Pb3Mg2S5 (space group C2/m) by SevenNet-l3i5 (machine-learned potential) => frequency of the lowest Γ-point optical mode (negative values denote imaginary frequencies) -112.4 cm^-1
rhombohedral Sc4RhCo2Hg (space group R-3m), (0001)-plane biaxial strain: -2.4% by PBEsol => density of states N(E) averaged over approximately EF ± 0.2 eV 0.636 states/eV per atom, largest on-site spin moment 0.000 μ_B, strain energy 10.45 meV/atom, average of the two in-plane principal stresses (tension taken as positive) -4.209 GPa
Kr (space group P63/mmc) by ωB97X => calculated energy gap 12.93 eV; vs lab value: Kr (Fm-3m): optical gap = 10.17 eV (n=1 exciton in vacuum-ultraviolet absorption)
cubic ZrCu4Mg (space group F-43m) by HSE06 (remark: without LO-TO splitting) => highest-frequency Γ mode without LO–TO splitting 292 cm^-1